First-principles data

With B3LYP, we obtain for CsSc(SeO3)2 (space group Pnma) (remark: it relaxed far from the starting structure) a calculated lowest direct bandgap of 6.18 eV. Experimentally, CsSc(SeO3)2 (Pnma) has an optical gap of 5.2 eV (298 K, UV-vis diffuse reflectance).
Calculations on monoclinic Li₂In₂GeS₆ (space group No. 9) with rVV10 yield a V/N of 23 Å³ per atom. Experimentally, it has a volume of 22.29 Å³/atom (296 K, diffraction).
Calculations on hexagonal Sc₅Ga₃ (space group No. 193) with PET-MAD (a learned potential that was trained on r2SCAN), at its own relaxed structure and not DFT's yield an enthalpy of formation of -0.6 eV/atom. Measurements on it find a formation enthalpy of -475 kJ/mol (give or take 0.021, by high-temperature direct synthesis calorimetry).
Calculations on orthorhombic KTiO(AsO₄) (potassium titanyl arsenate) (space group No. 33) with RPBE yield an enthalpy of formation of -2.0 eV/atom.
With revPBE+D3, we obtain for AuCu3-type TmPt₃ an enthalpy of formation of -1.1 eV/atom. In experiments on it, the formation enthalpy is -364.4 kJ/mol, or -0.9442 eV/atom (powder, direct synthesis calorimetry).
With B3LYP, we obtain for cubic hafnium(IV) nitride (space group No. 220) a calculated lowest direct bandgap of 2.46 eV. In experiments on it, the band gap is 2.05 eV (soft X-ray absorption and emission spectroscopy).
With PBE+U, we obtain for Ba3Cr2O8 (space group R-3m) a total magnetic moment per atom of 0.2 Bohr magnetons per atom.
With rev-vdW-DF2, we obtain for rhombohedral SbI3 (space group R-3) an enthalpy of formation of -0.3 eV/atom. In experiments on it, the formation enthalpy is -100 kJ/mol (298 K).